{"formula": "AlAs2K2Na", "sg": "Ibam, No. 72", "xc": "a thermal average over PBEsol's bands (fitted to HSE06's)", "electron conductivity mass m*c [m₀]": 0.19}
{"formula": "HfLaO6Sb", "sg": "P312, No. 149", "xc": "DFT-HSE06", "calculated band gap [eV]": 5.26}
{"formula": "Al2MgTe4", "sg": "I-4, No. 82", "xc": "DFT-HSE06", "volume per atom [Å3/atom]": 32.8}
{"formula": "SmPdCd", "sg": "P-62m", "case": "(11-20) surface", "xc": "DFT-r2SCAN", "specific surface energy [J/m^2]": 1.14}
{"formula": "PrPdSn", "sg": "P-62m", "xc": "DFT-r2SCAN", "remark": "4f levels left out", "calculated band gap [eV]": 0.00}
{"formula": "orthorhombic Bi2CaO9Ta2", "experimental value": "volume = 13.21 Å³/atom (diffraction)", "xc": "r²SCAN+rVV10", "volume per atom [Å3/atom]": 13.1}
{"formula": "ordered BeTe0.5S0.5", "sg": "I-42d, No. 122", "xc": "DFT-r2SCAN", "largest eigenvalue of κ_lat (r2SCAN, phonon BTE, T = 300 K) [W/m-K]": 34.61, "increase in κL from natural abundance to isotopically pure at 300 K in r2SCAN [%]": 15.3}
{"formula": "Bi2Pb3Se6", "sg": "R-3m, No. 166", "xc": "vdW-DF3-opt2", "enthalpy of formation [eV atom⁻¹]": -0.47}
{"formula": "Sr3(BO3)2", "sg": "R-3c", "xc": "Boltzmann equation in r²SCAN", "r2SCAN BTE coherent share of κ_lat at 300 K [%]": 35.16, "lattice thermal conductivity anisotropy κ_max/κ_min at 300 K (r2SCAN)": 1.13, "smallest principal value of the lattice thermal conductivity tensor at 300 K calculated with the r²SCAN functional [W/m-K]": 1.25, "mode-averaged phonon linewidth normalized by frequency at 300 K with the r2SCAN meta-GGA [%]": 4.5, "orientation-averaged phonon thermal conductivity at 300 K from r²SCAN Boltzmann transport calculations [W/m-K]": 1.36}
{"formula": "Au3Zr", "sg": "Pmmn, No. 59", "xc": "DFT-r2SCAN", "square root of the Fermi-surface average of v_F² [10⁵ m/s]": 5.25, "intraband plasma frequency for a-axis polarisation [eV]": 4.00, "ωp,b [eV]": 5.27, "plasma frequency for light polarized along c [eV]": 3.61}
{"formula": "In5P3S3", "sg": "Pmm2, No. 25", "xc": "r²SCAN+rVV10", "modulus of rigidity (G) [GPa]": 18, "modulus of elasticity [GPa]": 46}
{"formula": "corundum-type Mg4Ta2O9", "sg": "P-3c1", "xc": "r²SCAN+rVV10", "modulus of rigidity (G) [GPa]": 87, "modulus of elasticity [GPa]": 223}
{"formula": "AgDySe2", "sg": "I41md, No. 109", "xc": "r²SCANh, of the electrons alone, at long wavelengths", "birefringence": 0.136, "refractive index (RI)": 2.721}
{"formula": "Al3C5Zr3", "sg": "P63/mmc, No. 194", "xc": "DFT-r2SCAN", "ΔR between polarizations at 555 nm [points]": 12}
{"formula": "F6GePd(11-23) surface", "sg": "R-3, No. 148", "xc": "DFT-r2SCAN", "specific surface energy [J/m^2]": 0.61}
{"formula": "La2O7Pb4", "sg": "P-1, No. 2", "xc": "DFT-HSE06", "calculated direct band gap [eV]": 3.49, "calculated band gap with SOC [eV]": 3.33, "volumetric mass density [g/cm^3]": 7.38, "energy relative to the most stable decomposition products [meV/atom]": -31}
{"formula": "BiNiSe", "sg": "P213, No. 198", "xc": "DFT-r2SCAN", "volume per atom [Å3/atom]": 20.1}
{"formula": "Ba3P6Si4", "sg": "P21/m, No. 11", "xc": "r²SCAN+rVV10", "bulk elastic modulus [GPa]": 58}
{"formula": "olivine-type GdGeNaO4", "xc": "DFT-r2SCAN", "bulk elastic modulus [GPa]": 91}
{"formula": "NpO12Sc6", "sg": "R-3, No. 148", "xc": "DFT-r2SCAN", "remark": "without scattering by spins", "lattice thermal conductivity along the a axis at 300 K from the Boltzmann transport equation with r2SCAN [W/m-K]": 5.99, "lattice contribution to the thermal conductivity along b at 300 K (Boltzmann transport, r2SCAN meta-GGA) [W/m-K]": 5.99, "lattice thermal conductivity along [001] at 300 K obtained by solving the BTE with r2SCAN force constants [W/m-K]": 7.25, "Tr(κL)/3 of the isotopically pure material at 300 K (BTE, r2SCAN functional) [W/m-K]": 6.41, "largest eigenvalue of κ_lat (r2SCAN, phonon BTE, T = 300 K) [W/m-K]": 7.25}
{"formula": "CaO5V2", "sg": "Pmmn, No. 59", "xc": "r²SCAN+DMFT at 600 K with no U on the anions", "photon energy at which an insulator's DMFT absorption coefficient reaches 5 μm⁻¹ [eV]": 1.5, "DMFT solar absorptance of a 200 nm film [%]": 46.7, "optical absorption coefficient α at λ = 633 nm (DMFT) [per μm]": 4.3, "DMFT reflectance at 633 nm [%]": 13}
{"formula": "Li2O6SnTe", "sg": "Pnn2, No. 34", "xc": "r²SCAN+rVV10", "modulus of rigidity (G) [GPa]": 66, "modulus of elasticity [GPa]": 166}
{"formula": "OSc2Se2", "sg": "P21/c, No. 14", "case": "temperature: 300", "xc": "DFT-r2SCAN", "lattice thermal conductivity along [001] at 300 K obtained by solving the BTE with r2SCAN force constants [W/m-K]": 3.67}
{"formula": "AsOYZn", "sg": "P4/nmm, No. 129", "xc": "Boltzmann equation in the hybrid HSE06", "κC/(κP + κC) at 300 K (phonon BTE, HSE06) [%]": 3.02, "ratio of largest to smallest principal lattice thermal conductivity at 300 K from the phonon Boltzmann equation at the HSE06 level": 2.26, "HSE06-BTE phonon thermal conductivity at 300 K, minimised over all directions [W/m-K]": 2.90, "average phonon linewidth-to-frequency ratio at 300 K from the Boltzmann transport equation with HSE06 [%]": 2.31, "directionally averaged HSE06 κL at 300 K [W/m-K]": 5.3}
{"formula": "CaPtIn2", "sg": "Cmcm", "xc": "the bands' velocities (r²SCAN, with PBEsol's spin-orbit correction)", "intraband plasma energy at the r2SCAN level [eV]": 4.55}
{"formula": "RhV8", "sg": "R-3, No. 148", "xc": "DFT-r2SCAN", "net magnetization [Bohr magnetons per atom]": 0.00}
{"formula": "Ba2LaTaO6", "sg": "C2/m", "case": "(31-1) surface", "xc": "DFT-r2SCAN", "specific surface energy [J/m^2]": 0.99}
{"formula": "arsenopyrite (AsFeS)", "case": "wavelength: 850, thickness: 2000, diameter: 20, bias: 3, gap: HSE06, bands: semilocal", "xc": "a photodiode's simulation (drift-diffusion, with HSE06's gap and AMSET on r²SCAN's bands)", "remark": "for evenly absorbed light, since the calculation absorbs none", "photodiode 3 dB bandwidth [GHz]": 1.23, "saturation current density J_sat [A/cm²]": 550.9}
{"formula": "ordered ZnSn0.5Ge0.5P2", "sg": "I-4, No. 82", "xc": "DFT-r2SCAN", "volume per atom [Å3/atom]": 21.2}
{"formula": "Hf2InN", "sg": "P63/mmc, No. 194", "xc": "Eliashberg theory (on r²SCAN's linear response, with PBEsol's spin-orbit correction)", "Sommerfeld coefficient γ (r2SCAN, SOC-corrected where applicable) [mJ/(mol K²)]": 4.32, "superconducting transition temperature from anisotropic Eliashberg theory in r2SCAN, including any correction for spin-orbit coupling [K]": 0.1, "electron-phonon coupling parameter λel-ph": 0.35, "Tc (isotropic Migdal–Eliashberg) [K]": 0.1, "London magnetic penetration depth of the defect-free crystal (r2SCAN plus any SOC correction) [nm]": 60, "intrinsic coherence length ξ0 (r²SCAN, SOC-corrected where applicable) [nm]": 4547}
{"formula": "CN2Zn", "sg": "I-42d, No. 122", "xc": "PBE0", "net magnetization [Bohr magnetons per atom]": 0.00}
{"formula": "CrMnSi2", "sg": "P21", "xc": "r²SCAN, Reuss's bound at 300 K", "bulk modulus (Reuss bound) at 300 K calculated with r²SCAN [GPa]": 180.2}